Hg3Mg6SeS5Te3 [P31m, #157]
functional: r2SCAN+D3(BJ)
remark: doubtful: it includes the strain energy of another functional's geometry
formation enthalpy: -1.0 eV atom⁻¹

magnesium nickel silicide (MgNiSi) [P4/nmm, #129], Ni_Mg (q = 0), 48-atom cell
functional: optB86b-vdW
DOS within ~0.4 eV of EF: 0.539 states/eV per atom

Nb5AlSn2 intermetallic [C2/c, #15], Ta_Nb (15-fold site), 1 in 20
functional: r2SCAN+SOC
remark: doubtful: it includes the strain energy of another functional's geometry
energy of substitution: 0.2 eV

Fe2Pt3 intermetallic [Fdd2, #43], (100)-oriented surface, 4.6 Å film
functional: PET-OMat-S (machine-learned potential)
γ_surf: 1.5 J m-2

MgCd2S3 [P3m1]
functional: hybrid DFT (HSE06)
computed largest energy gap near the Fermi level: 2.543 eV
computed HOMO-LUMO gap: 2.543 eV

RuAl2 [I4/mmm], Ge substituting for Al, 1 in 32
functional: hybrid DFT (HSE06)
remark: doubtful
computed largest energy gap near the Fermi level: 0.356 eV
computed HOMO-LUMO gap: 0.000 eV
experiment: undoped RuAl2 (Fddd): band gap 0.3 eV (polycrystal, 95% dense, Arrhenius fit of resistivity above 500 K)

pyrite-type GeN2 [Pa-3]
functional: r2SCANh
computed largest energy gap near the Fermi level: 3.712 eV
computed HOMO-LUMO gap: 3.712 eV

Zr4Nb2Fe3Zn3 intermetallic [C2/m, #12]
functional: mTASK
DOS within ~0.4 eV of EF: 0.643 states/eV per atom
spin polarization near the Fermi level: 4.78 %
maximum site-projected spin moment: 2.509 μB